Simulation summary

According to WC, Cu4Zn2Sn2TeS5Se2 (space group P1, No. 1) (distant dopant pair) (remark: doubtful) has a theoretical largest spacing between adjacent energy levels near the Fermi level of 0.268 eV.
According to DFT-PBEsol, an Ag-for-Sn substitution in Sn2TiO4 (space group P42/mbc, No. 135) (substitution level 1/8) (remark: doubtful: the cell isn't fully relaxed) has a theoretical largest spacing between adjacent energy levels near the Fermi level of 0.859 eV and a theoretical gap between the highest occupied and lowest unoccupied levels of 0.000 eV. Measurements on undoped Sn2TiO4 (P42/mbc) find a band gap of 1.5 eV (powder, surface photovoltage spectroscopy).
At the DFT-PBEsol level, a neutral Sb antisite on the P site in GaAl2PSb2 (space group Cm, No. 8) (supercell of 30 atoms) (remark: doubtful: the k-points may have missed a band edge, or a crossing of bands) shows a theoretical largest spacing between adjacent energy levels near the Fermi level of 0.717 eV and a theoretical gap between the highest occupied and lowest unoccupied levels of 0.717 eV.
At the DFT (r2SCAN) level, Ga2O3 (space group P63/mmc, No. 194) shows a theoretical largest spacing between adjacent energy levels near the Fermi level of 2.773 eV and a theoretical gap between the highest occupied and lowest unoccupied levels of 2.773 eV. When Ga2O3 (C2/m) is measured, the optical gap is 4.92 eV (the energy of the lowest exciton, at an unstated temperature, by spectroscopic ellipsometry, on a single crystal).